First-principles data

As measured, MnPSe3 (R-3) has a band gap of 2.29 eV (295 K, optical transmission). According to DFT (r2SCAN), MnPSe3 (space group C2/m) has a calculated direct band gap of 1.372 eV.
At the DFT (LDA) level, Li2FCl (space group No. 123) shows an average volume per atom of 12.1 Å^3/atom.
At the MACE-MPA-0 (machine-learned potential) level, Cs2LuAgI6 (space group Fm-3m) (+1.5% shear strain between [110] and [001]) shows a strain-induced change in total energy of 0.206 meV atom⁻¹ and a shear stress τ of 0.099 GPa.
In experiments on Mg0.5Zn0.5O (alloy), the band gap is 4.5 eV (film, metastable solid solution). At the DFT-PBEsol level, ordered Mg0.5Zn0.5O (space group No. 166) (-2.4% equibiaxial strain in (0001)) shows a calculated band gap Eg of 2.69 eV.
At the DFT (r2SCAN) level, ordered Sn0.5Ge0.5Sb2Se4 (space group No. 8) (+1.5% equibiaxial strain in (010)) shows an average volume per atom of 30.2 Å^3/atom.
According to MACE-MPA-0 (machine-learned potential), ordered HfSi0.5Ge0.5 (space group No. 47) (at the lattice parameters of Ti2SiGe) has a minimum optical phonon frequency ω_min at the Γ point (imaginary modes negative) of 47.93 1/cm.
According to DFT-PBE, NbBSi2 (space group No. 160) has a ΔEf of 0.09 eV per atom.
At the DFT-PBEsol level, MgZn4O5 (space group I-4m2) (-1.5% uniaxial strain along [001]) shows a strain-induced change in total energy of 0.506 meV atom⁻¹.
According to DFT (r2SCAN), K4AgAuBi2 intermetallic (space group No. 12) (+1% biaxial strain parallel to (100), zero out-of-plane strain) has a directionally averaged hole effective mass (harmonic mean) of 1.219 m₀, a strain-induced change in total energy of 0.739 meV atom⁻¹ and a ⟨σ∥⟩ (tension positive) of 0.345 GPa.
In the lab, IrSn (P63/mmc) shows a = 3.98, c = 5.56 Å (NiAs type). At the DFT-PBEsol level, NiAs-type IrSn (space group No. 194) (remark: doubtful) shows a c lattice constant of 5.595 Å.
As measured, ScTe (P63/mmc) has a volume of 24.71 Å³/atom (293 K, diffraction). At the DFT-PBEsol level, scandium telluride (ScTe) (space group No. 225) shows an average volume per atom of 24.3 Å^3/atom.
According to DFT (LDA), lanthanum scandium aluminum oxide (La2ScAlO6) (space group No. 123) has an average volume per atom of 11.6 Å^3/atom.
In the lab, unstrained WN (P-6m2) shows a volume of 10.23 Å³/atom (diffraction). At the DFT-PBE level, hexagonal WN (space group No. 187) (+3% equibiaxial strain in (0001)) shows an average volume per atom of 10.7 Å^3/atom.
At the DFT-PBEsol level, CuBiTe2 (space group R-3m) shows an average volume per atom of 25.7 Å^3/atom.
According to HSE06@PBE, Zn4S3Te (space group Cm) (-1% biaxial strain in the (001) plane) has a calculated direct band gap of 1.744 eV.
At the MACE-MPA-0 (machine-learned potential) level, ordered In0.5Ga0.5AlO3 (space group No. 146) (+1.5% uniaxial deformation along [11-20]) shows an average volume per atom of 10.0 Å^3/atom.